DFT results

Crystal & Symmetry & System & Theory & Result & experiment \\
\hline
hexagonal Lu$_{4}$Mn$_{5}$Fe$_{3}$ & P6$_{3}$/mmc, No. 194 & - & GGA-PBE & unit-cell edge length a 5.061 Å; c lattice constant 16.48 Å & - \\
δ2-molybdenum mononitride & - & -1.5% uniaxial strain along [1-100] & GGA-PBE & unit-cell edge length a 2.829 Å; c lattice constant 5.707 Å; ρ 9.145 g cm⁻³; ⟨d$_{NN}$⟩ 2.172 Å; d$_{min}$(Mo–first shell) 2.172 Å; first-shell Mo bond distance (max.) 2.176 Å & unstrained MoN (hexagonal): density 9.2 g/cm³ (298 K) \\
GeSi7 & P-4m2 & - & GGA-PBEsol & unit-cell edge length a 3.867 Å; c lattice constant 10.93 Å; ρ 2.734 g cm⁻³; ⟨d$_{NN}$⟩ 2.363 Å & - \\
trigonal ordered Ga$_{0.25}$In$_{0.75}$N & P3m1, No. 156 & - & GGA-PBEsol & unit-cell edge length a 3.448 Å; c lattice constant 11.24 Å; ρ 6.747 g cm⁻³; ⟨d$_{NN}$⟩ 2.072 Å; d$_{min}$(N–first shell) 1.928 Å; first-shell N bond distance (max.) 2.178 Å & - \\
pilsenite (Bi4Te3) & R-3m & - & GGA-PBE & unit-cell edge length a 4.509 Å; c lattice constant 42.93 Å; ρ 8.032 g cm⁻³; ⟨d$_{NN}$⟩ 3.130 Å; d$_{min}$(Te–first shell) 3.111 Å; first-shell Te bond distance (max.) 3.291 Å & a = 4.446, c = 41.94 Å (pilsenite, X-ray diffraction), density 8.45 g/cm³ (pilsenite) \\
trigonal TaMoSTe$_{3}$ & P3m1, No. 156 & - & rev-vdW-DF2 & unit-cell edge length a 3.510 Å; c lattice constant 13.63 Å; ρ 7.900 g cm⁻³; ⟨d$_{NN}$⟩ 2.659 Å; d$_{min}$(S–first shell) 2.481 Å; first-shell S bond distance (max.) 2.481 Å & - \\
orthorhombic ordered Ge$_{0.4}$Si$_{0.6}$ & Imm2, No. 44 & - & r²SCAN & unit-cell edge length a 3.905 Å; lattice parameter b 3.908 Å; c lattice constant 27.61 Å; ρ 3.618 g cm⁻³; ⟨d$_{NN}$⟩ 2.384 Å & - \\
trigonal Na$_{2}$BaMgP$_{2}$O$_{8}$ & P$\bar{3}$, No. 147 & -2.25% biaxial strain in the (0001) plane & GGA-PBE & unit-cell edge length a 5.232 Å; c lattice constant 7.192 Å; ρ 3.872 g cm⁻³; ⟨d$_{NN}$⟩ 1.788 Å; d$_{min}$(O–first shell) 1.539 Å; first-shell O bond distance (max.) 1.554 Å & unstrained Na2BaMgP2O8 (P-3): a = 5.304, c = 6.992 Å (diffraction) \\
triclinic Rb$_{4}$MnO$_{3}$ & P$\bar{1}$, No. 2 & - & PBE+U & unit-cell edge length a 7.100 Å; lattice parameter b 7.157 Å; c lattice constant 9.799 Å & - \\
Mo2S3Se & P21/m & +1.2% biaxial strain in the (001) plane & r2SCAN+D3(BJ) & unit-cell edge length a 5.608 Å; lattice parameter b 3.240 Å; c lattice constant 12.49 Å; ρ 5.372 g cm⁻³; ⟨d$_{NN}$⟩ 2.428 Å; d$_{min}$(Se–first shell) 2.527 Å & - \\
rhombohedral KBe$_{2}$BO$_{3}$F$_{2}$ & R$\bar{3}$c, No. 167 & +2.4% uniaxial strain along [0001] & GGA-PBEsol & unit-cell edge length a 4.425 Å; c lattice constant 38.56 Å; ρ 2.346 g cm⁻³; ⟨d$_{NN}$⟩ 1.602 Å; d$_{min}$(F–first shell) 1.536 Å; first-shell F bond distance (max.) 1.536 Å & unstrained KBe2BO3F2 (R-3c): a = 4.422, c = 37.524 Å (298 K, diffraction); unstrained KBe2BO3F2 (R32): density 2.4 g/cm³ (single crystal) \\
WC-type vanadium monocarbide & - & +2% biaxial strain in the (0001) plane & GGA-PBEsol & unit-cell edge length a 2.862 Å; c lattice constant 2.628 Å; ρ 5.609 g cm⁻³; ⟨d$_{NN}$⟩ 2.111 Å; d$_{min}$(C–first shell) 2.111 Å; first-shell C bond distance (max.) 2.111 Å & unstrained VC (Fm-3m): density 5.8 g/cm³ \\
Cu2HfVO4 & P4/mmm & - & GGA-PBEsol & unit-cell edge length a 4.325 Å; c lattice constant 4.282 Å; ρ 8.717 g cm⁻³; ⟨d$_{NN}$⟩ 2.141 Å; d$_{min}$(V–first shell) 2.141 Å; first-shell V bond distance (max.) 2.163 Å & - \\
tetragonal Sr$_{2}$HfTaO$_{6}$ & P4/mmm, No. 123 & - & GGA-PBE & unit-cell edge length a 4.097 Å; c lattice constant 8.222 Å; ρ 7.589 g cm⁻³; ⟨d$_{NN}$⟩ 2.212 Å & - \\
trigonal TaWS$_{2}$Se$_{2}$ & P3m1, No. 156 & - & PBE+D3(BJ) & unit-cell edge length a 3.290 Å; c lattice constant 12.36 Å; ρ 8.416 g cm⁻³; ⟨d$_{NN}$⟩ 2.480 Å & - \\
hexagonal manganese(II) telluride & - & - & GGA-PBE & unit-cell edge length a 4.109 Å; c lattice constant 6.448 Å; ρ 6.431 g cm⁻³; ⟨d$_{NN}$⟩ 2.868 Å & a = 4.13, c = 6.71 Å (NiAs type (B8)), density 6 g/cm³ (hexagonal, 298 K) \\
orthorhombic SrAl$_{2}$HfO$_{6}$ & Imm2, No. 44 & - & GGA-PBE & unit-cell edge length a 5.377 Å; lattice parameter b 7.509 Å; c lattice constant 5.250 Å; ρ 6.519 g cm⁻³; ⟨d$_{NN}$⟩ 1.971 Å & - \\
trigonal ordered In$_{0.5}$Ga$_{0.5}$Sb & P3m1, No. 156 & +2% uniaxial strain along [11-20] & GGA-PBEsol & unit-cell edge length a 4.451 Å; c lattice constant 7.333 Å; ρ 5.576 g cm⁻³; ⟨d$_{NN}$⟩ 2.699 Å; d$_{min}$(Sb–first shell) 2.660 Å; first-shell Sb bond distance (max.) 2.825 Å & - \\
W3MoO12 & P4mm & +0.75% biaxial strain in the (001) plane & GGA-PBEsol & unit-cell edge length a 5.360 Å; c lattice constant 7.828 Å; ρ 6.197 g cm⁻³; ⟨d$_{NN}$⟩ 1.834 Å; d$_{min}$(Mo–first shell) 1.739 Å; first-shell Mo bond distance (max.) 1.904 Å & - \\
Cd3PBi & Cmme & at 2 GPa & GGA-PBEsol & unit-cell edge length a 7.519 Å; lattice parameter b 10.56 Å; c lattice constant 6.255 Å; ρ 7.722 g cm⁻³; ⟨d$_{NN}$⟩ 2.664 Å; d$_{min}$(Bi–first shell) 2.986 Å & - \\
monoclinic YSc$_{6}$InN$_{8}$ & C2/m, No. 12 & at 3 GPa & GGA-PBE & unit-cell edge length a 10.22 Å; lattice parameter b 4.581 Å; c lattice constant 9.102 Å; ρ 5.095 g cm⁻³; ⟨d$_{NN}$⟩ 2.239 Å; d$_{min}$(Sc–first shell) 2.198 Å & - \\
tetragonal MgAg$_{2}$SiS$_{4}$ & I$\bar{4}$, No. 82 & +3% biaxial strain in the (001) plane & GGA-PBEsol & unit-cell edge length a 5.774 Å; c lattice constant 10.24 Å; ρ 3.854 g cm⁻³; ⟨d$_{NN}$⟩ 2.283 Å; d$_{min}$(Mg–first shell) 2.447 Å; first-shell Mg bond distance (max.) 2.447 Å & - \\
monoclinic ZrTa$_{3}$WC$_{5}$ & Cm, No. 8 & +1.5% biaxial strain in the (010) plane & GGA-PBEsol & unit-cell edge length a 10.62 Å; lattice parameter b 3.122 Å; c lattice constant 7.853 Å; ρ 12.86 g cm⁻³; ⟨d$_{NN}$⟩ 2.207 Å; d$_{min}$(C–first shell) 2.184 Å & - \\
tetragonal Na$_{2}$MnSiO$_{5}$ & P4/nmm, No. 129 & - & PBE+U & unit-cell edge length a 6.448 Å; c lattice constant 5.176 Å & - \\